Calculated properties

When BaSe₂Te (#113) is calculated with MACE-MPA-0 (machine-learned potential), the enthalpy of formation is -1.0 eV per atom.
We ran optB88-vdW on TiPtSe2Te2 (P3m1) and found that its DOS within ~0.2 eV of EF is 0.360 states/eV per atom.
We ran HSE06+D3 on C₄H₅NO₄S (#2) (ε_biax = +4.5% in the (001) plane) and found that its volume per atom is 11 Å^3/atom. Measurements on unstrained C4H5NO4S (P-1) find a volume of 10.29 Å³/atom (150 K, diffraction).
When CrP₂ (#187) is calculated with PBEsol, the Hill shear modulus is 80.62 GPa, the E_Hill is 204.9 GPa, the single-crystal elastic constant C11 is 189.2 GPa, the single-crystal elastic constant C12 is 90.67 GPa, the single-crystal elastic constant C13 is 99.24 GPa and the single-crystal elastic constant C33 is 497.5 GPa.
When a two-dimensional (2D) nanosheet of Pt₃S₂Te₂Se₂ (biaxial in-plane strain ε = +1%) is calculated with PBE0@PBE, the E_vac − E_CBM is 4.0 eV.
When CdMg₄O₅ (#139) is calculated with r2SCAN, the theoretical density is 4.677 g/cm3, the ⟨dNN⟩ is 2.079 angstrom, the a is 3.080 angstrom, the cell parameter along the c axis is 21.68 angstrom and the average distance from the Mg site to its 6 nearest neighbors is 2.159 angstrom.
We ran SevenNet-0+D3(BJ) (machine-learned potential) on Hf3ZrO8 (P-1) and found that its transverse wave speed cT in a polycrystalline solid is 2.832 km s⁻¹ and its θD^el is 437.9 K.
We ran PBEsol on Cs₃Na₆SbAs₂O₁₂ (#23) (+1.5% [010]/[001] shear strain) and found that its electron effective mass m* is 0.49 m_e.
We ran HSE06+D3(BJ) on HgI₂ (#166) and found that its calculated band gap Eg is 1.9 eV. Measurements on HgI2 (red tetragonal, P42/nmc) find a band gap of 2.1 eV (300 K).
We ran SevenNet-l3i5 (machine-learned potential) on ScPd6Bi (P4/mmm) and found that its Hill shear modulus is 43.40 GPa, its E_Hill is 118.3 GPa, its single-crystal elastic constant C11 is 213.7 GPa, its single-crystal elastic constant C12 is 93.43 GPa, its single-crystal elastic constant C13 is 123.5 GPa and its single-crystal elastic constant C33 is 184.2 GPa.
We ran MACE-MPA-0 (machine-learned potential) on PuSn3 (Pm-3m) (remark: not the ground state) and found that its B0 is 76 GPa.
When corundum-type In₂O₃ (#167) (-3% strain applied along the [11̄00] axis) is calculated with HSE06, the a is 5.393 angstrom, the cell parameter along the c axis is 14.73 angstrom, the theoretical density is 7.303 g/cm3, the ⟨dNN⟩ is 2.112 angstrom, the shortest center-to-vertex distance in the In coordination polyhedron is 2.112 angstrom and the d_max from In to its first coordination shell is 2.270 angstrom. As measured, unstrained In2O3 (rhombohedral, R-3c) has a = 5.478, c = 14.51 Å. As measured, unstrained In2O3 (α, corundum, R-3c) has a density of 7.3115 g/cm³.